compound & symmetry & system & functional & remark & result & experiment \\
\hline
Ag$_6$AsPS$_6$ & R3 & - & DFT-PBEsol & - & mean atomic volume 20.3 Å3/atom & - \\
Ru2CoCuAl8 & P4/mmm & - & DFT-PBE & - & DOS near E$_F$ (about ±0.4 eV) 0.396 states/eV per atom & - \\
NiSi2 & P-3m1 & - & DFT-PBEsol & - & lattice parameter a 2.853 Å; unit-cell parameter c 5.278 Å; volumetric mass density 5.127 g/cm^3; mean nearest-neighbour distance 2.346 Å; shortest interatomic contact 2.346 Å & NiSi2 (cubic, Fm-3m): density 4.83 g/cm³ (298 K) \\
CoNiAl$_2$ & P2$_1$ & - & DFT (r2SCAN) & doubtful: it includes the strain energy of another functional's geometry & formation energy per atom -0.49 eV/atom & - \\
Hf3Zr2S9Se & Cm & sheet, 1 layer & PBE0@PBE & - & calculated minimum direct band gap 2.783 eV & - \\
ordered Ba$_{0.5}$Sr$_{0.5}$Hf$_{0.25}$Zr$_{0.75}$O$_3$ & P$\bar{1}$ & - & DFT (r2SCAN) & - & calculated energy band gap 4.02 eV & - \\
WVO$_4$ & Cmmm & (100)-oriented surface, t$_{film}$ = 13.3 Å & DFT-PBE & - & DOS near E$_F$ (about ±0.2 eV) 0.390 states/eV per atom; electron spin polarization in an energy window around E$_F$ 51.27 %; highest spin moment of any atom 1.257 μB & - \\
Si$_2$CGe & R3m & (11$\bar{2}$0)-oriented surface, t$_{film}$ = 3.5 Å & DFT-PBE & - & electron affinity χ 4.23 eV & - \\
HfZr$_2$N$_3$ & Immm & (001)-oriented surface, t$_{film}$ = 4.8 Å & optB86b-vdW & doubtful: it includes the strain energy of another functional's geometry & surface energy σ 3.00 J m⁻² & - \\
MoN & P6$_3$/mmc & neutral nitrogen vacancy, supercell of 32 atoms & DFT (LDA) & - & mean radial shift ⟨Δr⟩ of the defect's first neighbours (negative if inward) -0.002 Å; maximum atomic displacement in the host lattice 0.055 Å & - \\
KAgBr$_2$ & P$\bar{3}$m1 & (10$\bar{1}$0)-oriented surface, t$_{film}$ = 11.0 Å & DFT-PBEsol & - & calculated energy band gap 2.06 eV & - \\
ordered CaGeSe$_{1.5}$Te$_{1.5}$ & Cm & (010)-oriented surface, t$_{film}$ = 9.6 Å & DFT-PBEsol & - & electron affinity χ 3.98 eV & - \\
Ta$_2$WS$_6$ & - & two-dimensional crystal & PBE+SOC & doubtful: it includes the strain energy of another functional's geometry & E$_{mix}$ (reference: WS$_2$ and TaS$_2$ sheets of the same type) 11.89 meV/atom & - \\
HfSnS$_2$Se$_2$ & Pm & - & hybrid DFT (HSE06) & - & calculated energy band gap 0.19 eV & - \\
ordered Sc$_{0.5}$In$_{0.5}$N & C2/m & (010)-oriented surface, t$_{film}$ = 8.2 Å & vdW-DF2 & doubtful: it includes the strain energy of another functional's geometry & surface energy σ 1.81 J m⁻² & - \\
Fe2Co5 & C2/m & (100) surface, 3.9 Å film & DFT-PBE & - & mean nearest-neighbour distance 2.387 Å; distance between the top and bottom atomic planes of the slab 2.886 Å; shortest interatomic contact 2.371 Å & - \\
NbSSe & P-3m1 & - & PBE+D3(BJ) & - & lattice parameter a 3.367 Å; unit-cell parameter c 12.19 Å; volumetric mass density 5.659 g/cm^3; mean nearest-neighbour distance 2.505 Å; average interlayer spacing 6.094 Å & - \\
ordered W$_{0.5}$Mo$_{0.5}$SSe & Pm & two-dimensional crystal, 1L & HSE06@PBE & - & calculated minimum direct band gap 2.205 eV & W0.5Mo0.5SSe (alloy, P63/mmc): optical gap 1.74 eV (nanostructure, UV-Vis absorbance) \\
CdSnO$_3$ & C2/m & - & DFT (LDA) & - & formation energy per atom -1.63 eV/atom & - \\
CuBiSCl2 & Cmcm & As substituting for S, 1 in 6 & PBE+D3(BJ) & - & lattice parameter a 4.006 Å; unit cell dimension b 12.50 Å; unit-cell parameter c 8.564 Å; average of the 2 shortest interatomic distances from the doping site 2.332 Å; volume change per atom 1.156 % & - \\
rock-salt NbC & Fm-3m & - & DFT-PBE & - & mean atomic volume 11.2 Å3/atom & volume 11.16 Å³/atom (diffraction) \\
ScGe$_2$NbO$_8$ & I$\bar{4}$ & neutral germanium vacancy (site 1 of 2), 24-atom cell, μ$_i$ = μ$_i$(pure element) & DFT-PBEsol & - & ΔE$_f$ 10.94 eV & - \\
ordered Cd$_{0.875}$Hg$_{0.125}$Se$_{0.75}$Te$_{0.25}$ & Amm2 & neutral selenium vacancy (site 4 of 4), 32-atom cell, μ$_i$ = μ$_i$(pure element) & r2SCAN+D3(BJ)-ATM & doubtful: it includes the strain energy of another functional's geometry & ΔE$_f$ 2.91 eV & - \\
cubic PdSe$_2$ & - & - & SevenNet-0 (machine-learned potential) & - & mean atomic volume 20.3 Å3/atom & PdSe2 (Pbca): volume 21.20 Å³/atom (diffraction) \\